DFT results

Task: estimate the r2SCAN result for the La-Ni-Bi compound La<sub>3</sub>Ni<sub>3</sub>Bi [P6<sub>3</sub>/m].
Answer: unscreened free-carrier plasma energy ħω_p 2.61 eV, smallest principal value of unscreened ħω_p 1.65 eV, energy of the lowest plasmon mode 12.21 eV, solar energy absorption of an opaque layer 47 %, luminous transmittance of a 10 nm thick film 24 % and hyperbolic bandwidth 0.00 eV

Task: estimate the r2SCAN+rVV10 result for V<sub>2</sub>P<sub>4</sub>S<sub>13</sub> [P-1].
Answer: Pugh's ratio B/G 1.80, longitudinal wave velocity 3.60 km/s, speed of sound (transverse waves) 2.03 km/s, average sound velocity 2.26 km/s, T<sub>Debye</sub> 236 K and minimum phonon thermal conductivity 0.52 W/(m·K)

Q: What does r2SCAN give for the Fe-Zn compound FeZn [I4/mmm]?
A: The mean atomic volume is 13 Å3/atom.

Task: estimate the r2SCAN result for the Sr-La-Zn compound SrLa<sub>5</sub>Zn<sub>6</sub> [Cmmm].
Answer: magnetic polarization J 0.031 T and spin polarization at E<sub>F</sub> 8 %

Q: What does r2SCAN+rVV10 shifted to the HSE06 gap give for Tl2SrHgBr6 [R3]?
A: The photon energy at which the direct absorption coefficient reaches 1 μm⁻¹ is 3.38 eV, the calculated energy difference ΔE (absorption onset minus band gap) is 0.15 eV, the photon energy at which the direct absorption coefficient reaches 10 μm⁻¹ is 3.47 eV, the coefficient of direct absorption for 589 nm light is 0.00 per μm and the ideal solar cell efficiency η (thickness L = 0.5 μm, direct absorption) is 1.7 %.

Task: estimate the r2SCAN result for the zirconium antimonide Zr<sub>8</sub>Sb [I4/mmm].
Answer: DOS at the Fermi level 0.96 per eV per atom

Task: estimate the r2SCAN+rVV10 result for Rb2AgNbS4 [Fddd].
Answer: electron occupation of the 4p subshell per rubidium atom 6.0, DOS-weighted average of E − E<sub>VBM</sub> over occupied Rb 4p states -10.27 eV, electron occupation of the 4d subshell per silver atom 9.8, DOS-weighted average of E − E<sub>VBM</sub> over occupied Ag 4d states -3.45 eV, electron occupation of the 4d subshell per niobium atom 4.0 and electron occupation of the 3p subshell per sulfur atom 4.7

Q: What does r2SCAN+rVV10 shifted to the HSE06 gap give for the potassium sodium magnesium bromide K<sub>2</sub>NaMgBr<sub>5</sub> [Cmc2<sub>1</sub>]?
A: The static refractive index n(0) is 1.71, the optical permittivity ε<sub>opt</sub> is 2.92, the 589 nm refractive index is 1.74, the static electronic birefringence is 0.015, the 589 nm birefringence is 0.017 and the Abbe's number is 37.

Measurements on SrGa2Si2O8 (C2/c) find a volume of 13.97 Å³/atom (diffraction).
Q: What does r2SCAN give for paracelsian-type SrGa<sub>2</sub>Si<sub>2</sub>O<sub>8</sub>?
A: The mean atomic volume is 14 Å3/atom.

Q: What does r2SCAN give for the yttrium iridium germanide YIr<sub>3</sub>Ge<sub>2</sub> [P6/mmm]?
A: The electron occupation of the 4d subshell per yttrium atom is 1.9, the occupied Y 4d band center relative to the Fermi level is -2.97 eV, the electron occupation of the 5d subshell per iridium atom is 8.1, the occupied Ir 5d band center relative to the Fermi level is -3.21 eV, the electron occupation of the 4s subshell per germanium atom is 1.3 and the occupied Ge 4s band center relative to the Fermi level is -10.27 eV.

Q: What does r2SCAN give for Cs3PtO4 [I4/mmm]?
A: The avg. spin mag. moment per Pt (own + induced) is 3 Bohr magnetons.

Q: What does r2SCAN give for the Ba-Mg-Ga compound BaMg<sub>2</sub>Ga<sub>3</sub> [Cmcm]?
A: The electron occupation of the 5p subshell per barium atom is 6.0, the occupied Ba 5p band center relative to the Fermi level is -13.74 eV, the electron occupation of the 4s subshell per gallium atom is 1.4, the occupied Ga 4s band center relative to the Fermi level is -6.11 eV, the electron occupation of the 4p subshell per gallium atom is 2.9 and the occupied Ga 4p band center relative to the Fermi level is -2.39 eV.